When Fe₃Ge [#221] (-3% uniaxial strain along [111]) is calculated with r²SCAN+SOC, the electronic DOS in a window of about ±0.2 eV centered on the Fermi energy is 0.397 states/eV per atom, the highest spin magnetic moment among all atomic sites is 2.681 Bohr magnetons and the largest magnitude of the atomic orbital moment μL is 0.051 Bohr magnetons. Experiment gives unstrained Fe3Ge (Pm-3m) an ordered moment of 2.2 μB (for Fe, by magnetisation measurements). When Sc₂TaNbO₈ [#5] is calculated with SevenNet-0 (machine-learned potential), the B0 is 133 GPa. When HfScB₄ [#191] is calculated with mBEEF, the volume is 9.9 Å^3/atom. We ran r2SCAN on wolframite-type InVO4 [P2/c] and found that its lowest zone-center optical phonon frequency (negative if imaginary) is 92.91 cm⁻¹, its average high-frequency dielectric constant is 6.138 and its polarization-averaged long-wavelength refractive index is 2.478. We ran optB88-vdW on Zr₃InB [#221] and found that its E_form is -0.42 eV per atom. We ran LDA on Ga₃SbN₃As [#156] and found that its lowest zone-center optical phonon frequency (negative if imaginary) is 43.58 cm⁻¹. When Zn₅S₂Se₂Te [#160] is calculated with SG4 (remark: without LO-TO splitting), the top zone-centre optical mode is 328 cm⁻¹. When Tl2SiSe3 [P-1] (-2.4% biaxial strain in the (001) plane) is calculated with r2SCAN, the volume is 29.1 Å^3/atom. When V₂MoW [#47] is calculated with r2SCAN, the electronic DOS in a window of about ±0.4 eV centered on the Fermi energy is 0.911 states/eV per atom, the highest zone-center phonon frequency of the computed cell is 310.0 cm⁻¹ and the alloy formation enthalpy from the Cmmm parent compounds VMo and VW is 0.983 meV atom⁻¹. When FeSi2 [P42/mnm] is calculated with HSE06, the volume is 14.2 Å^3/atom. Experimentally, FeSi2 (P4/mmm) has a volume of 12.47 Å³/atom (diffraction). When SrCaAgP [#216] is calculated with GW (G0W0 from r²SCAN), the theoretical direct gap Eg,dir is 0.499 eV. When NaLiCd₂I₆ [#8] is calculated with r²SCAN+D3(BJ), the theoretical E_gap is 2.82 eV. We ran LDA on stannite-type Cu₂HgSnS₄ (+1.5% biaxial strain in the (001) plane) (remark: without LO-TO splitting) and found that its top zone-centre optical mode is 347 cm⁻¹. We ran optB86b-vdW on YAu4In [Cmmm] (remark: doubtful: it includes the strain energy of another functional's geometry) and found that its E_form is -0.55 eV per atom. We ran HSE06 on D019 Fe₃Ga (-0.8% uniaxial strain along [0001]) (remark: doubtful) and found that its volume is 13.0 Å^3/atom. In the lab, unstrained Fe3Ga (Pm-3m) shows a volume of 12.67 Å³/atom (diffraction). We ran LDA on Sn₅ZnS₃Se₃ [#146] (remark: doubtful: it includes the strain energy of another functional's geometry) and found that its E_form is -0.27 eV per atom. When BaPt₃Cu₂ [#191] is calculated with PBEsol, the lowest zone-center optical phonon frequency (negative if imaginary) is 71.81 cm⁻¹, the ρab (phonon-limited, 300 K) is 23.45 μΩ cm, the phonon-limited electrical resistivity ρc at 300 K is 18.84 μΩ cm, the e-ph coupling constant is 0.218 and the mean free path of electrons at 300 K is 11.68 nm. We ran PET-OMat-S (machine-learned potential) on Zr2Co2BiSb [P-4m2] (2 + 2 superlattice) and found that its volume is 19.5 Å^3/atom. When Ti4Mo3Rh [Pmmm] is calculated with r2SCAN, the theoretical density is 7.859 g/cc, the ⟨dNN⟩ is 2.694 Å, the lattice parameter a is 3.105 Å, the b lattice parameter is 4.478 Å, the c is 8.846 Å and the average nearest-neighbor distance at the 8-coordinate Rh site is 2.702 Å. We ran r2SCAN on niobium nitride (NbN) [#109] and found that its lattice parameter a is 2.905 Å, its c is 10.31 Å, its theoretical density is 8.168 g/cc, its ⟨dNN⟩ is 2.219 Å, its shortest Nb–X distance (X in the first shell) is 2.219 Å and its longest center-to-vertex distance in the Nb coordination polyhedron is 2.263 Å. In experiments on NbN (B1 (NaCl), Fm-3m), the density is 8.43 g/cm³. We ran PET-OMAD-S (machine-learned potential) on AgSnBi [F-43m] (remark: without LO-TO splitting) and found that its top zone-centre optical mode is 101 cm⁻¹. We ran PBEsol on SrZn₂ [#191] and found that its electronic DOS in a window of about ±0.2 eV centered on the Fermi energy is 0.720 states/eV per atom, its average electron speed at the Fermi level is 5.790 10⁵ m/s, its direction-averaged Drude plasma frequency is 5.916 eV, its basal-plane Drude plasma energy ħω_p is 6.215 eV, its intraband plasma frequency ωp (E ∥ c) is 5.269 eV and its orientationally averaged ρλ figure of merit is 10.28 10⁻¹⁶ Ω m². We ran HSE06 on In₃BP₂As₂ [#38] and found that its theoretical E_gap is 0.17 eV. When AgSn [#38] is calculated with HSE06, the electronic DOS in a window of about ±0.2 eV centered on the Fermi energy is 0.302 states/eV per atom. When half-Heusler TaPtGa (+2% uniaxial strain along [110], other dimensions held) is calculated with HSE06, the theoretical direct gap Eg,dir is 1.548 eV. We ran PBEsol on Fe₅Ni [#123] (-1.5% uniaxial strain along [001]) (remark: not the ground state) and found that its electronic DOS in a window of about ±0.2 eV centered on the Fermi energy is 0.986 states/eV per atom, its DOS spin polarization near EF is 16.69 %, its highest spin magnetic moment among all atomic sites is 2.358 Bohr magnetons, its E_strained − E_unstrained is 2.036 meV atom⁻¹ and its uniaxial normal stress (compression negative) is -3.682 GPa. When LaSc₂NO₂ [#164] is calculated with PBEsol, the lowest zone-center optical phonon frequency (negative if imaginary) is 128.8 cm⁻¹. We ran r²SCAN+rVV10 on WMo2STe4Se [Cm] (remark: doubtful) and found that its electron effective mass is 0.64 m₀. When FrBaF3 [R3c] is calculated with B3LYP+SOC, the B0 is 30 GPa. We ran SevenNet-l3i5 (machine-learned potential) on Ni₃Cu [#123] (remark: without LO-TO splitting) and found that its top zone-centre optical mode is 294 cm⁻¹. We ran HSE06 on MgO [P42/mnm] and found that its E_form is -2.68 eV per atom. Experiment gives MgO (Fm-3m) a formation enthalpy of -601.23 kJ/mol (298 K, combustion calorimetry). We ran PBEsol on LuCuAl [P63/mmc] and found that its E_form is -0.38 eV per atom.